{"formula": "2H-WSe2", "sg": "No. 194", "case": "ε_biax = +2% in the (0001) plane", "xc": "HSE06 hybrid DFT", "calculated bandgap energy [eV]": 1.3, "measured": "unstrained WSe2 (P63/mmc): band gap = 1.2 eV (indirect)"}
{"formula": "ordered In0.5Al0.5N", "sg": "No. 156", "case": "ε_biax = +2% in the (11-20) plane", "xc": "GLLB-SC", "calculated bandgap energy [eV]": 1.7, "measured": "In0.5Al0.5N (alloy, wurtzite, P63mc): optical gap = 2.56 eV (film, sputtered on sapphire, degenerate n-type 10^20-10^21 cm-3, Burstein-Moss shifted)"}
{"formula": "β-quartz SiO2", "case": "+1.5% strain applied along the [1-100] axis", "xc": "r2SCAN meta-GGA", "lattice constant a [angstrom]": 5.117, "lattice parameter c [angstrom]": 5.501, "calculated density [g/cc]": 2.420, "average distance from each atom to its closest neighbor [angstrom]": 1.610, "shortest O–neighbor distance in the first coordination shell [angstrom]": 1.608, "maximum distance from O to its first-shell neighbors [angstrom]": 1.612, "measured": "unstrained SiO2 (β-quartz, P6222): a = 5.01, c = 5.47 Å (high-temperature phase), density = 2.53 g/cm³ (high-temperature form)"}
{"formula": "Co2NiSi6", "sg": "No. 139", "case": "ε_biax = -2% in the (001) plane", "xc": "DFT (PBE)", "D(E) averaged from about 0.2 eV below to about 0.2 eV above E_F [states/eV per atom]": 0.235}
{"formula": "ordered Mg0.6Zn0.4O", "sg": "No. 166", "xc": "SevenNet-l3i5 (machine-learned potential)", "compression modulus [GPa]": 154}
{"formula": "WHfO4", "sg": "Cmmm", "case": "+2.4% biaxial strain in the (001) plane, other dimensions held", "xc": "DFT-LDA", "D(E) averaged from about 0.2 eV below to about 0.2 eV above E_F [states/eV per atom]": 0.796}
{"formula": "NaY2FeO6", "sg": "No. 148", "case": "+3% strain applied along the [0001] axis", "xc": "HSE06 hybrid DFT", "calculated bandgap energy [eV]": 2.8}
{"formula": "Ti3WSi4", "sg": "Pm", "xc": "r2SCAN meta-GGA", "D(E) averaged from about 0.2 eV below to about 0.2 eV above E_F [states/eV per atom]": 0.508}
{"formula": "MgSnSeTe", "sg": "No. 160", "xc": "DFT (PBE)", "E_form [eV per atom]": -0.6}
{"formula": "GaBAsP", "sg": "R3m", "xc": "r²SCAN+rVV10", "lattice constant a [angstrom]": 3.609, "lattice parameter c [angstrom]": 17.89, "calculated density [g/cc]": 4.602, "average distance from each atom to its closest neighbor [angstrom]": 2.093, "shortest As–neighbor distance in the first coordination shell [angstrom]": 2.188, "maximum distance from As to its first-shell neighbors [angstrom]": 2.430}
{"formula": "TiSSe", "case": "2D sheet, constrained to the ZrSSe lattice", "xc": "DFT (PBEsol)", "remark": "doubtful", "ionization potential [eV]": 5.6}
{"formula": "Si3C2Ge", "sg": "P3m1", "case": "at 4 GPa", "xc": "DFT-LDA", "remark": "doubtful: the average over energy may be far from the value at the Fermi level itself, and can even change the other way", "D(E) averaged from about 0.4 eV below to about 0.4 eV above E_F [states/eV per atom]": 0.216}
{"formula": "Sr2SnTiO6", "sg": "P4/mmm", "xc": "DFT (PBE)", "cell volume per atom [Å³ per atom]": 13}
{"formula": "NbAs2", "sg": "No. 12", "case": "+1% strain applied along the [100] axis", "xc": "DFT (PBEsol)", "lattice constant a [angstrom]": 9.427, "b [angstrom]": 3.358, "lattice parameter c [angstrom]": 7.777, "calculated density [g/cc]": 7.539, "average distance from each atom to its closest neighbor [angstrom]": 2.607, "shortest As–neighbor distance in the first coordination shell [angstrom]": 2.469, "measured": "NbAs2 (C2/m): a = 9.356, b = 3.382, c = 7.797 Å (powder XRD, on the paper's own axes); unstrained NbAs2 (monoclinic, C2/m): density = 7.41 g/cm³"}
{"formula": "Ti7C3N4", "sg": "No. 107", "case": "external pressure of 4.5 GPa", "xc": "LAK", "cell volume per atom [Å³ per atom]": 10}
{"formula": "CaGaGeH", "sg": "No. 156", "case": "ε_biax = +2% in the (0001) plane", "xc": "DFT (PBE)", "lowest optical-branch frequency at the BZ center (negative for an imaginary mode) [1/cm]": 126.3}
{"formula": "CuNi3", "sg": "No. 139", "case": "external pressure of 6 GPa", "xc": "DFT (PBEsol)", "cell volume per atom [Å³ per atom]": 10}
{"formula": "IrCu6Al", "sg": "No. 166", "xc": "LAK", "calculated bandgap energy [eV]": 0.0}
{"formula": "cubic ZrO2", "sg": "Fm-3m", "xc": "DFT-LDA", "cell volume per atom [Å³ per atom]": 11, "measured": "volume = 11.34 Å³/atom (diffraction)"}
{"formula": "ScTiN2", "sg": "No. 164", "xc": "r2SCAN meta-GGA", "remark": "doubtful: it includes the strain energy of another functional's geometry", "E_form [eV per atom]": -2.1}
{"formula": "BiSbSeTe2", "case": "sheet", "xc": "PBE+D3(BJ)", "electron affinity (EA) [eV]": 4.4}
{"formula": "CsCl-type ScRu", "xc": "DFT (PBE)", "remark": "without LO-TO splitting", "highest-frequency Γ mode without LO–TO splitting [1/cm]": 208}
{"formula": "FeCo2Pt", "sg": "Cm", "case": "+0.75% uniaxial strain along [001]", "xc": "DFT (PBE)", "D(E) averaged from about 0.4 eV below to about 0.4 eV above E_F [states/eV per atom]": 1.101, "spin polarization near the Fermi level [%]": -57.66, "maximum atom-resolved spin moment [μ_B]": 2.818, "strain energy E_s [meV per atom]": 0.598, "stress along the uniaxial loading direction (positive for tension) [GPa]": 2.211}
{"formula": "LiCaAlF6", "sg": "No. 163", "xc": "DFT-LDA", "average electron effective mass [m0]": 0.58}
{"formula": "AuAg2CuIn12", "sg": "Pmm2", "case": "at 1 GPa", "xc": "LDA+SOC", "D(E) averaged from about 0.4 eV below to about 0.4 eV above E_F [states/eV per atom]": 0.351}
{"formula": "Fe3Co2", "sg": "No. 69", "case": "ε_biax = +2.25% in the (001) plane", "xc": "DFT-LDA", "magnetic moment per atom [μB per atom]": 2.1}
{"formula": "SiC", "sg": "No. 187", "xc": "SevenNet-l3i5 (machine-learned potential)", "cell volume per atom [Å³ per atom]": 8, "measured": "SiC (51-layer polytype, R3m): volume = 10.34 Å³/atom (diffraction)"}
{"formula": "AlBN2", "sg": "No. 156", "case": "ε_biax = +2% in the (0001) plane", "xc": "DFT (PBEsol)", "remark": "doubtful", "average electron effective mass [m0]": 0.49}
{"formula": "Hf3Al3C5", "sg": "No. 194", "case": "ε_biax = +1% in the (0001) plane", "xc": "DFT (PBEsol)", "lattice constant a [angstrom]": 3.341, "lattice parameter c [angstrom]": 27.12, "calculated density [g/cc]": 8.572, "average distance from each atom to its closest neighbor [angstrom]": 2.131, "shortest C–neighbor distance in the first coordination shell [angstrom]": 1.929, "maximum distance from C to its first-shell neighbors [angstrom]": 2.348}
{"formula": "Mo6AlGa", "sg": "Pm-3", "xc": "PET-MAD-S 1.6 (machine-learned potential)", "remark": "without LO-TO splitting", "highest-frequency Γ mode without LO–TO splitting [1/cm]": 332}
{"formula": "wurtzite MgTe", "xc": "rSCAN", "cell volume per atom [Å³ per atom]": 34, "measured": "volume = 32.42 Å³/atom (diffraction)"}
{"formula": "Zr4CN3", "sg": "Pm-3m", "case": "-4.5% biaxial strain in the (001) plane, other dimensions held", "xc": "DFT (PBEsol)", "remark": "doubtful", "strain energy E_s [meV per atom]": 122.4}